crystal; symmetry; case; expt.; method; remark; result
Ti8CN2; C2/m, monoclinic; (010) facet; -; r2SCAN; -; surface energy 2.31 J/m2
Fe6Ga5; C2/m; -; -; r2SCAN; -; net moment 1.35 μB/atom
CaIn2P2; P6_3/mmc, hexagonal; point defect H_i; -; the study of a defect (r2SCAN, against HSE06's band edges); -; defect's formation energy in mid-gap, under the growth that favours it 1.77 eV
K2Li4O3; I4/mmm, tetragonal; -; -; optB86b-vdW; -; volume 11.5 Å³/atom
ZnPd(BO3)2; R-3, rhombohedral; -; -; r2SCAN+rVV10; -; energy of formation -1.81 eV/atom
Ir3Zn; P6_3/mmc, hexagonal; -; -; r2SCAN; -; volume 14.1 Å³/atom
Se2S7; P3_1, trigonal; -; -; r2SCAN+rVV10; -; volume 29.1 Å³/atom
BiIF2; P-3m1, trigonal; -; -; r2SCAN+rVV10; -; bulk modulus 60 GPa
Ca2Mg2As2Se; R-3m, rhombohedral; -; -; r2SCAN; -; bulk modulus 54 GPa
Ba4Y2Cu5FeO14; Cmmm, orthorhombic; -; -; r2SCAN; -; net moment 0.00 μB/atom
VTe4; P4/mcc, tetragonal; (110) facet; -; band alignment (HSE06, as a correction to r2SCAN+rVV10); -; "limiting barrier from silicon by HSE06 -0.90 eV; barrier for holes from silicon by HSE06 at the most stable face -0.90 eV; barrier for electrons from silicon by HSE06 at the most stable face 0.01 eV"
LiMgScNb6O11; P3m1, trigonal; (01-11) facet; -; r2SCAN; may be polar; surface energy 1.49 J/m2
CsRb(SH)(SeH); P21; -; -; r2SCAN+rVV10; -; calculated band gap 3.47 eV
CaPtSc6I12; R-3, rhombohedral; -; -; r2SCAN+rVV10; -; "density 5.03 g/cm³; energy above competing phases -3 meV/atom; cohesive energy 3.98 eV/atom"
caesium nitrate; Pmmn, orthorhombic; -; -; r2SCAN+rVV10; -; net moment 0.00 μB/atom
YCu; Pm-3m, cubic; -; bulk modulus = 70.1 GPa (single crystal, from measured single-crystal elastic constants); r2SCAN; -; bulk modulus 75 GPa